- CsTe (Pbam), Ba substituting for Cs, 6.25% Ba: DFT-HSE06 calculated widest gap near the Fermi level 1.067 eV, net spin moment of the cell 1 μB, largest spin moment on one atom 0.149 μB
- SnGe4Si7 (No. 156), neutral antisite Sn on the Si sublattice (site 5 of 7), 36-atom cell: PBE0 (remark: doubtful) calculated widest gap near the Fermi level 1.069 eV, calculated gap between filled and empty levels 1.069 eV
- wolframite-type GaTaO4 (P2/c), Ca substituting for Ga, 1 in 4: DD-RSH-CAM calculated widest gap near the Fermi level 4.324 eV, calculated gap between filled and empty levels 1.563 eV, net spin moment of the cell 1 μB, largest spin moment on one atom 0.448 μB [measured: undoped GaTaO4 (P2/c): band gap 4.61 eV (powder, diffuse reflectance)]
- wolframite-type ScTaO4 (P2/c), Al substituting for Sc, 1 in 4: DFT-r2SCAN calculated widest gap near the Fermi level 4.460 eV, calculated gap between filled and empty levels 4.460 eV
- RhBO3 (R-3c): DD-r²SCANH calculated widest gap near the Fermi level 2.722 eV, calculated gap between filled and empty levels 2.722 eV
- Cd6SeTe5 (No. 146): PBE0 calculated widest gap near the Fermi level 2.068 eV, calculated gap between filled and empty levels 2.068 eV
- MgCdZn2Se4 (I-42m), Br substituting for Se, 1 in 16: DFT (LDA) calculated widest gap near the Fermi level 1.045 eV, calculated gap between filled and empty levels 0.000 eV
- SiO2 (No. 1), Br-for-O substitution (site 3 of 8), 1 in 32: DFT-PBEsol calculated widest gap near the Fermi level 2.325 eV, calculated gap between filled and empty levels 1.559 eV [measured: undoped SiO2 (phase not stated): band gap 9.0 eV (300 K)]
- CsIn3 (F222): DFT-HSE06 calculated widest gap near the Fermi level 0.243 eV, calculated gap between filled and empty levels 0.243 eV
- ordered AlSb0.75P0.25 (No. 215): r²SCAN+D3(BJ) calculated widest gap near the Fermi level 1.215 eV, calculated gap between filled and empty levels 1.215 eV
- ordered MgS0.8Se0.2 (No. 139), Au-for-Mg substitution (next to 2 S and 4 Se), 1 in 25: DFT-PBEsol calculated widest gap near the Fermi level 1.135 eV, calculated gap between filled and empty levels 0.000 eV
- RbAg3Te2 (No. 2), Mn-for-Ag substitution (next to 7 Ag and 3 Te), 1 in 18: HISS calculated widest gap near the Fermi level 0.617 eV, calculated gap between filled and empty levels 0.223 eV, net spin moment of the cell 4 μB, largest spin moment on one atom 4.462 μB